{"compound": "orthorhombic ordered Ba₀.₅Ca₀.₅TiO₃", "space_group": "Amm2", "method": "evGW0 from r2SCAN", "least direct gap by evGW0 [eV]": 5.24}
{"compound": "zircon-type ScPO4", "space_group": "I41/amd", "method": "evGW0 from PBE", "least direct gap by evGW0 [eV]": 8.88}
{"compound": "rock-salt CaO", "space_group": "Fm-3m", "method": "evGW0 from r2SCAN", "least direct gap by evGW0 [eV]": 7.28, "observed": "smallest direct gap 6.88 eV (NaCl structure, 2 K, at X)"}
{"compound": "Sb2S3", "space_group": "P21/m", "method": "evGW0 from PBE", "least direct gap by evGW0 [eV]": 1.67, "observed": "Sb2S3 (Pnma): smallest direct gap 1.72 eV (single crystal, optical absorption)"}
{"compound": "In6WO12", "space_group": "R-3", "method": "evGW0 from r2SCAN", "least direct gap by evGW0 [eV]": 4.07}
{"compound": "Li2LaSiN3", "space_group": "C2/m", "method": "evGW0 from r2SCAN", "least direct gap by evGW0 [eV]": 3.29}
{"compound": "hexagonal GaKSi", "space_group": "P6₃/mmc", "method": "evGW0 from r2SCAN", "least direct gap by evGW0 [eV]": 1.02}
{"compound": "MoP2H", "space_group": "R-3m", "method": "evGW0 from r2SCAN", "least direct gap by evGW0 [eV]": 1.12}
{"compound": "tetragonal Tl₄GeO₄", "space_group": "I4̄", "method": "evGW0 from r2SCAN", "least direct gap by evGW0 [eV]": 3.60}
{"compound": "double perovskite YBa₂SbO₆", "method": "evGW0 from PBE", "least direct gap by evGW0 [eV]": 6.45}
{"compound": "B1 lithium hydride", "method": "evGW0 from PBE", "least direct gap by evGW0 [eV]": 5.28}
{"compound": "Cs2NaAsO4", "space_group": "P21/m", "method": "evGW0 from r2SCAN", "least direct gap by evGW0 [eV]": 7.34}
{"compound": "Mg2OsH6", "space_group": "Fm-3m", "method": "evGW0 from PBE", "least direct gap by evGW0 [eV]": 5.05}
{"compound": "orthorhombic caesium peroxide (Cs₂O₂)", "space_group": "Immm", "method": "evGW0 from PBE", "least direct gap by evGW0 [eV]": 4.12}
{"compound": "tetragonal InKO₂", "space_group": "I4̄2d", "method": "evGW0 from r2SCAN", "least direct gap by evGW0 [eV]": 4.05}
{"compound": "perovskite rubidium calcium hydride", "method": "evGW0 from r2SCAN", "least direct gap by evGW0 [eV]": 6.66}
{"compound": "trigonal potassium aluminium tungstate (KAlW₂O₈)", "space_group": "P3̄m1", "method": "evGW0 from r2SCAN", "least direct gap by evGW0 [eV]": 7.97}
{"compound": "CrVO4-type indium(III) phosphate", "method": "evGW0 from PBE", "least direct gap by evGW0 [eV]": 6.04}
{"compound": "rhombohedral ordered CsBr₀.₅Cl₂.₅", "space_group": "R3̄m", "method": "evGW0 from r2SCAN", "least direct gap by evGW0 [eV]": 5.74}
{"compound": "monoclinic scandium oxyiodide (ScOI)", "space_group": "C2/m", "method": "evGW0 from PBE", "least direct gap by evGW0 [eV]": 5.01}
{"compound": "orthorhombic GaGeP", "space_group": "Pmn2₁", "method": "evGW0 from r2SCAN", "least direct gap by evGW0 [eV]": 1.71}
{"compound": "monoclinic Cs₃H₃S₂", "space_group": "C2/m", "method": "evGW0 from r2SCAN", "least direct gap by evGW0 [eV]": 5.75}
{"compound": "Cs2BaHg2F4", "space_group": "C2/m", "method": "evGW0 from r2SCAN", "least direct gap by evGW0 [eV]": 4.05}
{"compound": "dolomite-type BaTi(BO3)2", "space_group": "R-3", "method": "evGW0 from r2SCAN", "least direct gap by evGW0 [eV]": 5.58}
{"compound": "orthorhombic mercurous sulphate (Hg₂SO₄)", "space_group": "Pmma", "method": "evGW0 from PBE", "least direct gap by evGW0 [eV]": 4.66}
{"compound": "NaClO2", "space_group": "C2/c", "method": "evGW0 from PBE", "least direct gap by evGW0 [eV]": 6.50}
{"compound": "tetragonal GaInZnSe₄", "space_group": "I4̄", "method": "evGW0 from r2SCAN", "least direct gap by evGW0 [eV]": 2.39}
{"compound": "Na3Br3(ClO2)2", "space_group": "C2/m", "method": "evGW0 from PBE", "least direct gap by evGW0 [eV]": 4.57}
{"compound": "zinc metagermanate ilmenite", "method": "evGW0 from PBE", "least direct gap by evGW0 [eV]": 5.23}
{"compound": "orthorhombic ordered Ba₀.₅Sr₀.₅TiO₃", "space_group": "Pmm2", "method": "evGW0 from r2SCAN", "least direct gap by evGW0 [eV]": 4.48, "observed": "Ba0.5Sr0.5TiO3 (alloy, Pm-3m): smallest direct gap 3.96 eV (film, optical transmittance)"}
{"compound": "trigonal BiLiS₂", "space_group": "P3̄m1", "method": "evGW0 from r2SCAN", "least direct gap by evGW0 [eV]": 2.18}
{"compound": "rhombohedral sodium tantalum oxide (NaTaO₃)", "space_group": "R3c", "method": "evGW0 from r2SCAN", "least direct gap by evGW0 [eV]": 5.11, "observed": "NaTaO3 (perovskite, Pnma): band gap 4.0 eV (powder, solid-state synthesis at 850 °C)"}